DFT results

orthorhombic HfSiTa (Fmmm) by GGA-PBEsol => E_f -0.70 eV per atom
cubic RuTa2W (Fm-3m) by GGA-PBEsol => average volume per atom 16.0 Å³/atom
triclinic Mo2S6Se2VW (P1) by r2SCAN+D3(BJ) => mean interatomic distance between vanadium and its 6 nearest neighbouring atoms 2.390 Å
Ba3CaMg2 (P4/mmm) by PET-OMAD-S (machine-learned potential) => lowest q = 0 optical phonon frequency ν_opt (minus sign if imaginary) 41.91 cm-1
rhombohedral alumina (R3m), (0001) in-plane biaxial strain of +3%, no out-of-plane cell relaxation by GLLB-SC => calculated minimum direct band gap 6.665 eV; vs experiment: unstrained Al2O3 (hR10, R-3c): band gap 8.7 eV (ceramic, >99% purity)
orthorhombic Br3Cs2IRb2 (Cmmm) by AM05 => average volume per atom 48.4 Å³/atom
monoclinic AuGaMg2Pt (C2/c) by rev-vdW-DF2 => DOS within ~0.4 eV of EF 0.313 states/eV per atom
NbW2S4Te2 (Cm), at 3 GPa by rVV10 => DOS within ~0.2 eV of EF 0.442 states/eV per atom
tetragonal BPSi2 (I-42d) by DFT-LDA (remark: doubtful: it includes the strain energy of another functional's geometry) => E_f -0.18 eV per atom
M'-yttrium tantalate (P2/c), +3% [010]/[100] shear strain by sX-LDA => calculated energy band gap 5.36 eV; vs experiment: YTaO4 (P2/c): optical gap 5.1 eV (at an unstated temperature, from absorption and luminescence, on a powder)
Ca2Au3Ga (Pmm2), on the lattice of Ba2Au3Ga by HSE06 hybrid DFT => lowest q = 0 optical phonon frequency ν_opt (minus sign if imaginary) 24.37 cm-1
tetragonal LaP2Ru2 (I4/mmm) by HSE06 hybrid DFT => calculated energy band gap 0.00 eV; vs experiment: band gap 0 eV (a metal, no gap)